Ag4Al (Immm), on the lattice of Mg4Al / DFT (r2SCAN) (remark: without LO-TO splitting) / top zone-centre optical mode 76 1/cm
PdPt5Ag2 intermetallic (Immm), -1.6% uniaxial strain along [001] / DFT (r2SCAN) / density of states within about 0.2 eV of the Fermi energy 0.870 states/eV per atom / strain energy Es 1.687 meV per atom / uniaxial stress (+ tensile, − compressive) -2.199 GPa
ZrGe2O6 (P-31m) / SevenNet-l3i5 (machine-learned potential) / ΔEf -2.18 eV per atom
cooperite (PtS), -0.5% uniaxial strain along [100] / WC (remark: without LO-TO splitting) / top zone-centre optical mode 473 1/cm
LiAlO2 (I-42d) / DD-RSH-CAM / computed electronic band gap 9.53 eV
Al3Ni2 intermetallic (Immm), +1% biaxial strain in the (100) plane / BEEF-vdW / density of states within about 0.2 eV of the Fermi energy 0.446 states/eV per atom / strain energy Es 1.967 meV per atom / average in-plane stress (tensile positive) 2.273 GPa
ZnHgSeTe (Cm) / hybrid DFT (HSE06) / CBM effective mass 0.05 m0
GaGe2Sb (I-42d) / hybrid DFT (HSE06) / softest optical mode frequency at q = 0 (negative if unstable) 65.32 1/cm
strontium calcium lithium nitride SrCa2LiN (P4/mmm) / PET-OMAD-S (machine-learned potential) / Voigt–Reuss–Hill shear modulus 22.93 GPa / polycrystalline Young's modulus (Hill) 57.05 GPa / elastic stiffness coefficient c11 75.22 GPa / elastic stiffness coefficient c12 20.94 GPa / elastic stiffness coefficient c13 19.26 GPa / elastic stiffness coefficient c33 65.82 GPa
BiSrAsO6 (P312) / DFT (r2SCAN) / ΔEf -1.69 eV per atom
Zr2Co intermetallic (I4/mcm) / DFT (LDA) / ΔEf -0.33 eV per atom; vs measured: formation enthalpy -79.3 kJ/mol, or -0.274 eV per atom (by direct synthesis calorimetry)
InHg2AgSe3S (Cm) / r²SCAN+rVV10 / volume per atom 27.3 Å3/atom